SrNi2(PO4)2 (P-1): calculated and measured properties

### Volume
| source | value | notes |
|---|---|---|
| r2SCAN+U | 11.55 Å³/atom | calculated |
| experiment | 11.50 Å³/atom | diffraction |